Task: estimate the SevenNet-l3i5 (machine-learned potential) result for VTi4CN4 (R3m, #160) (ε_biax = +1.5% in the (0001) plane).
Answer: cell volume per atom 9.7 Å^3/atom

Task: estimate the PET-OMat-S (machine-learned potential) result for Si3C2Sn (I-4m2, #119) (external pressure of 10 GPa).
Answer: cell volume per atom 14.0 Å^3/atom

Q: What does vdW-DF2 give for HfTiMo2C4 (C2/m) (-2% uniaxial strain along [010])?
A: The density of electronic states g(E) within roughly 0.2 eV on either side of the Fermi level is 0.300 states/eV per atom.

Task: estimate the DFT-PBEsol result for rock-salt barium monosulfide (Fm-3m, #225) (ε_biax = +1.5% in the (001) plane).
Answer: cell volume per atom 33.0 Å^3/atom
Experimentally, unstrained BaS (Fm-3m) has a volume of 32.58 Å³/atom (diffraction).

Q: What does WC give for an isolated sheet of vanadium tin selenide VSnSe4 (uniaxial strain ε_yy = -1%, y in-plane and ⊥ shortest lattice vector) (remark: doubtful)?
A: The spin polarization near the Fermi level is 57.64 % and the largest on-site spin moment is 1.112 μ_B.

Task: estimate the SevenNet-0 (machine-learned potential) result for the lutetium indium sulfide Lu3InS4 (Pm-3m, #221).
Answer: isotropic shear modulus μ (Hill approximation) 18.70 GPa, E_VRH 52.01 GPa, elastic stiffness c11 166.3 GPa, elastic stiffness c12 35.51 GPa, elastic stiffness c44 5.14 GPa and ν (Hill average) 0.391

Task: estimate the rev-vdW-DF2 result for ScInAsI (P-6m2, #187) (external pressure of 1 GPa).
Answer: theoretical bandgap 0.00 eV

Q: What does DFT-PBE give for indium metal (In) (I4/mmm, #139) (external pressure of 4 GPa)?
A: The (ρλ)_ab is 6.541 10⁻¹⁶ Ω m² and the bulk resistivity × MFP, c direction is 7.480 10⁻¹⁶ Ω m².

Task: estimate the PET-MAD-S 1.6 (machine-learned potential) result for Cu3CSe (Amm2, #38) (under uniaxial strain of -1.6% in the [010] direction).
Answer: cell volume per atom 12.6 Å^3/atom

Q: What does HSE06@PBE give for beta-zirconium(IV) molybdate (ε_biax = +1.5% in the (010) plane)?
A: The theoretical bandgap is 4.61 eV.

Task: estimate the DFT (r2SCAN) result for CaF2-type cobalt disilicide (ε_biax = -1.6% in the (001) plane).
Answer: theoretical bandgap 0.00 eV

Task: estimate the DFT (LDA) result for B1 indium mononitride (cell parameters taken from HfN).
Answer: bulk elastic modulus 304 GPa
As measured, unstrained InN (Fm-3m) has a bulk modulus of 170 GPa.

Q: What does PBEsol0 give for rock-salt NaCl?
A: The theoretical lowest direct bandgap is 7.159 eV.
Experiment gives NaCl (Fm-3m) a band gap of 8.9 eV.

Task: estimate the DFT-PBEsol result for ScGaAl2N4 (Pm).
Answer: theoretical lowest direct bandgap 3.188 eV

Task: estimate the DFT (r2SCAN) result for Ga3As2Sb (P3m1, #156).
Answer: cell volume per atom 24.8 Å^3/atom

Task: estimate the PET-OMat-S (machine-learned potential) result for the titanium platinum ruthenium silicide Ti4Pt3RuSi8 (Pm, #6) (remark: without LO-TO splitting).
Answer: highest-frequency Γ mode without LO–TO splitting 436 cm-1